DFT results

hexagonal ScOsGe [P-62m, hexagonal] by DFT-r2SCAN (remark: metallic, and in good metals electrons carry most of the heat) -> electronic thermal conductivity by Wiedemann Franz at 300 K 7.9 W/(m K), bulk over shear modulus 1.79, longitudinal sound speed 5.43 km/s, transverse sound speed 3.08 km/s, mean sound speed 3.42 km/s, Debye temperature 404 K, minimum lattice thermal conductivity 1.0 W/(m K)
CaRhP [I41md] by DFT-r2SCAN (remark: metallic, and in good metals electrons carry most of the heat) -> electronic thermal conductivity by Wiedemann Franz at 300 K 11 W/(m K), bulk over shear modulus 2.72, longitudinal sound speed 5.64 km/s, transverse sound speed 2.80 km/s, mean sound speed 3.14 km/s, Debye temperature 350 K, minimum lattice thermal conductivity 0.88 W/(m K)
cubic MgRh2Si [Fm-3m, cubic] by DFT-r2SCAN (remark: metallic, and in good metals electrons carry most of the heat) -> electronic thermal conductivity by Wiedemann Franz at 300 K 110 W/(m K), bulk over shear modulus 2.19, longitudinal sound speed 6.30 km/s, transverse sound speed 3.35 km/s, mean sound speed 3.75 km/s, Debye temperature 472 K, minimum lattice thermal conductivity 1.3 W/(m K)
hexagonal MgAg6Al [P-6m2, hexagonal] by DFT-r2SCAN (remark: metallic, and in good metals electrons carry most of the heat) -> electronic thermal conductivity by Wiedemann Franz at 300 K 110 W/(m K), bulk over shear modulus 4.12, longitudinal sound speed 3.93 km/s, transverse sound speed 1.68 km/s, mean sound speed 1.90 km/s, Debye temperature 220 K, minimum lattice thermal conductivity 0.61 W/(m K)
tetragonal ScPt5Si [P4/mmm, tetragonal] by DFT-r2SCAN (remark: metallic, and in good metals electrons carry most of the heat) -> electronic thermal conductivity by Wiedemann Franz at 300 K 76 W/(m K), bulk over shear modulus 2.41, longitudinal sound speed 4.66 km/s, transverse sound speed 2.41 km/s, mean sound speed 2.70 km/s, Debye temperature 321 K, minimum lattice thermal conductivity 0.84 W/(m K)
tetragonal Zr4NiSi [I422, tetragonal] by DFT-r2SCAN (remark: metallic, and in good metals electrons carry most of the heat) -> electronic thermal conductivity by Wiedemann Franz at 300 K 7.4 W/(m K), bulk over shear modulus 3.61, longitudinal sound speed 5.04 km/s, transverse sound speed 2.27 km/s, mean sound speed 2.55 km/s, Debye temperature 285 K, minimum lattice thermal conductivity 0.75 W/(m K)
tetragonal Sc2Ni2Sn [P4/mbm, tetragonal] by DFT-r2SCAN (remark: metallic, and in good metals electrons carry most of the heat) -> electronic thermal conductivity by Wiedemann Franz at 300 K 27 W/(m K), bulk over shear modulus 2.56, longitudinal sound speed 5.15 km/s, transverse sound speed 2.61 km/s, mean sound speed 2.92 km/s, Debye temperature 340 K, minimum lattice thermal conductivity 0.88 W/(m K)
tetragonal MgTa3Ru4 [I4/mmm, tetragonal] by DFT-r2SCAN (remark: metallic, and in good metals electrons carry most of the heat) -> electronic thermal conductivity by Wiedemann Franz at 300 K 15 W/(m K), bulk over shear modulus 2.14, longitudinal sound speed 5.47 km/s, transverse sound speed 2.93 km/s, mean sound speed 3.27 km/s, Debye temperature 392 K, minimum lattice thermal conductivity 1.0 W/(m K)
trigonal Ni2Ga2Ge [P-3m1, trigonal] by DFT-r2SCAN (remark: metallic, and in good metals electrons carry most of the heat) -> electronic thermal conductivity by Wiedemann Franz at 300 K 54 W/(m K), bulk over shear modulus 2.00, longitudinal sound speed 5.25 km/s, transverse sound speed 2.88 km/s, mean sound speed 3.21 km/s, Debye temperature 399 K, minimum lattice thermal conductivity 1.1 W/(m K)
tetragonal TaRhIrAl [I-4m2, tetragonal] by DFT-r2SCAN (remark: metallic, and in good metals electrons carry most of the heat) -> electronic thermal conductivity by Wiedemann Franz at 300 K (PBEsol) 24 W/(m K), bulk over shear modulus 2.57, longitudinal sound speed 5.27 km/s, transverse sound speed 2.67 km/s, mean sound speed 2.99 km/s, Debye temperature 362 K, minimum lattice thermal conductivity 0.98 W/(m K)
hexagonal La2RhSi3 [P6/mmm, hexagonal] by DFT-r2SCAN (remark: metallic, and in good metals electrons carry most of the heat) -> electronic thermal conductivity by Wiedemann Franz at 300 K 17 W/(m K), bulk over shear modulus 1.67, longitudinal sound speed 5.51 km/s, transverse sound speed 3.18 km/s, mean sound speed 3.53 km/s, Debye temperature 377 K, minimum lattice thermal conductivity 0.85 W/(m K)
orthorhombic ordered TiGe0.5Si1.5 [C222_1, orthorhombic] by DFT-r2SCAN (remark: metallic, and in good metals electrons carry most of the heat) -> electronic thermal conductivity by Wiedemann Franz at 300 K 58 W/(m K), bulk over shear modulus 1.25, longitudinal sound speed 7.78 km/s, transverse sound speed 4.84 km/s, mean sound speed 5.34 km/s, Debye temperature 653 K, minimum lattice thermal conductivity 1.6 W/(m K)
tetragonal Y2CoGa8 [P4/mmm, tetragonal] by DFT-r2SCAN (remark: metallic, and in good metals electrons carry most of the heat) -> electronic thermal conductivity by Wiedemann Franz at 300 K 34 W/(m K), bulk over shear modulus 1.66, longitudinal sound speed 4.79 km/s, transverse sound speed 2.77 km/s, mean sound speed 3.07 km/s, Debye temperature 351 K, minimum lattice thermal conductivity 0.84 W/(m K); vs experiment: Debye temperature = 349 K (tetragonal, single crystal, calorimetric, heat capacity)
Zr3O [R32] by DFT-r2SCAN (remark: metallic, and in good metals electrons carry most of the heat) -> electronic thermal conductivity by Wiedemann Franz at 300 K 7.2 W/(m K), bulk over shear modulus 2.11, longitudinal sound speed 5.85 km/s, transverse sound speed 3.15 km/s, mean sound speed 3.52 km/s, Debye temperature 400 K, minimum lattice thermal conductivity 0.99 W/(m K)
LaRu2AsP [I4mm] by DFT-r2SCAN (remark: metallic, and in good metals electrons carry most of the heat) -> electronic thermal conductivity by Wiedemann Franz at 300 K 13 W/(m K), bulk over shear modulus 1.87, longitudinal sound speed 5.01 km/s, transverse sound speed 2.80 km/s, mean sound speed 3.12 km/s, Debye temperature 352 K, minimum lattice thermal conductivity 0.85 W/(m K)
rhombohedral Au2SnSb [R-3m, rhombohedral] by DFT-r2SCAN (remark: metallic, and in good metals electrons carry most of the heat) -> electronic thermal conductivity by Wiedemann Franz at 300 K (PBEsol) 63 W/(m K), bulk over shear modulus 4.64, longitudinal sound speed 3.13 km/s, transverse sound speed 1.28 km/s, mean sound speed 1.45 km/s, Debye temperature 152 K, minimum lattice thermal conductivity 0.39 W/(m K)
HfCoAl5 [P4/mmm] by DFT-r2SCAN (remark: metallic, and in good metals electrons carry most of the heat) -> electronic thermal conductivity by Wiedemann Franz at 300 K 72 W/(m K), bulk over shear modulus 1.43, longitudinal sound speed 6.53 km/s, transverse sound speed 3.92 km/s, mean sound speed 4.34 km/s, Debye temperature 515 K, minimum lattice thermal conductivity 1.3 W/(m K)
cubic Cu2HfIn [Fm-3m, cubic] by DFT-r2SCAN (remark: metallic, and in good metals electrons carry most of the heat) -> electronic thermal conductivity by Wiedemann Franz at 300 K 58 W/(m K), bulk over shear modulus 2.41, longitudinal sound speed 4.41 km/s, transverse sound speed 2.28 km/s, mean sound speed 2.55 km/s, Debye temperature 301 K, minimum lattice thermal conductivity 0.79 W/(m K)
tetragonal BaMgGa [P4/nmm, tetragonal] by DFT-r2SCAN (remark: metallic, and in good metals electrons carry most of the heat) -> electronic thermal conductivity by Wiedemann Franz at 300 K 14 W/(m K), bulk over shear modulus 1.58, longitudinal sound speed 3.43 km/s, transverse sound speed 2.01 km/s, mean sound speed 2.23 km/s, Debye temperature 212 K, minimum lattice thermal conductivity 0.42 W/(m K)
La3Mg2In [Cmmm] by DFT-r2SCAN (remark: metallic, and in good metals electrons carry most of the heat) -> electronic thermal conductivity by Wiedemann Franz at 300 K 5.9 W/(m K), bulk over shear modulus 1.83, longitudinal sound speed 3.60 km/s, transverse sound speed 2.02 km/s, mean sound speed 2.25 km/s, Debye temperature 213 K, minimum lattice thermal conductivity 0.43 W/(m K)
orthorhombic NbMoB2 [Pmc2_1, orthorhombic] by DFT-r2SCAN (remark: metallic, and in good metals electrons carry most of the heat) -> electronic thermal conductivity by Wiedemann Franz at 300 K 29 W/(m K), bulk over shear modulus 1.58, longitudinal sound speed 8.25 km/s, transverse sound speed 4.84 km/s, mean sound speed 5.36 km/s, Debye temperature 721 K, minimum lattice thermal conductivity 2.0 W/(m K)
tetragonal NbCu2Zn3 [P4/mmm, tetragonal] by DFT-r2SCAN (remark: metallic, and in good metals electrons carry most of the heat) -> electronic thermal conductivity by Wiedemann Franz at 300 K 67 W/(m K), bulk over shear modulus 2.33, longitudinal sound speed 5.16 km/s, transverse sound speed 2.70 km/s, mean sound speed 3.02 km/s, Debye temperature 377 K, minimum lattice thermal conductivity 1.0 W/(m K)
alpha-DyAl3 by DFT-r2SCAN (remark: metallic, and in good metals electrons carry most of the heat) -> electronic thermal conductivity by Wiedemann Franz at 300 K 57 W/(m K), bulk over shear modulus 1.19, longitudinal sound speed 5.70 km/s, transverse sound speed 3.59 km/s, mean sound speed 3.95 km/s, Debye temperature 440 K, minimum lattice thermal conductivity 1.0 W/(m K)
tetragonal HfTiCu [P4/mmm, tetragonal] by DFT-r2SCAN (remark: metallic, and in good metals electrons carry most of the heat) -> electronic thermal conductivity by Wiedemann Franz at 300 K 16 W/(m K), bulk over shear modulus 2.19, longitudinal sound speed 4.67 km/s, transverse sound speed 2.48 km/s, mean sound speed 2.78 km/s, Debye temperature 322 K, minimum lattice thermal conductivity 0.81 W/(m K)